Compound & Symmetry & Case & Method & Result & experiment \\
\hline
tetragonal AlCuTe$_{2}$ & I$\bar{4}$2d & - & DD-r²SCANH with spin-orbit coupling & excess of the smallest direct bandgap over the fundamental bandgap at the DD-r2SCANH level 0.02 eV & - \\
orthorhombic Ti$_{2}$Tl$_{6}$O$_{6}$S & Pmmn & - & r²SCAN+rVV10 & elastic shear modulus 9 GPa; tensile modulus 23 GPa & - \\
orthorhombic Ag$_{2}$BaGeS$_{4}$ & I222 & - & HSE06 & theoretical E$_{g}$^dir 1.79 eV & - \\
La2S3 & Pnma & - & r²SCAN+rVV10 & E$_{f}$ -2.54 eV/atom & formation enthalpy = -1287 kJ/mol (orthorhombic) \\
cubic MnSrCs$_{2}$F$_{6}$ & Fm$\bar{3}$m & - & a learned potential, quasi-harmonic to first order, on a structure that the potential relaxed and DFT didn't & orientationally averaged coefficient of linear thermal expansion α at 300 K from a machine-learned interatomic potential 15.0 10⁻⁶/K; mean linear thermal expansion coefficient from 300 to 1000 K predicted by a machine-learning potential 16.1 10⁻⁶/K; MLIP-predicted mode-averaged Gruneisen parameter at T = 300 K 1.24; MLIP-predicted isochoric thermal pressure coefficient at 300 K 2.57 MPa/K; lattice thermal expansion coefficient (1/a)(da/dT) at 300 K with an ML potential 15.0 10⁻⁶/K; α$_{b}$ (300 K, MLIP) 15.0 10⁻⁶/K & - \\
CrVO4-type InPO$_{4}$ & - & - & r²SCAN & cell volume per atom 12.2 Å^3/atom & volume = 11.75 Å³/atom (diffraction) \\
hexagonal GaZnDy & P6$_{3}$mc & - & phonons alone in PBEsol, at 300 K & 300 K mean free path of conduction electrons 24.1 nm & - \\
orthorhombic Cu$_{2}$BaKSb$_{2}$ & Pnnm & (120) facet & r²SCAN+rVV10 & vacuum work function 3.06 eV & - \\
YZnSi & P63/mmc & - & r²SCAN & elastic shear modulus 71 GPa; tensile modulus 169 GPa & - \\
rhombohedral LaLi$_{6}$Sb$_{3}$ & R$\bar{3}$m & - & HSE06 & E$_{f}$ -0.91 eV/atom & - \\
MoPd3Pt3 & P63/m & - & r²SCAN & ρ$_{calc}$ 15.77 g/cm³; formation energy with respect to competing phases -9 meV/atom; cohesive energy E$_{c}$ 5.20 eV/atom; DOS at the Fermi level 0.65 per eV per atom & - \\
ZnAl2Si4P2S & R3m & - & r²SCAN & E$_{f}$ -0.44 eV/atom & - \\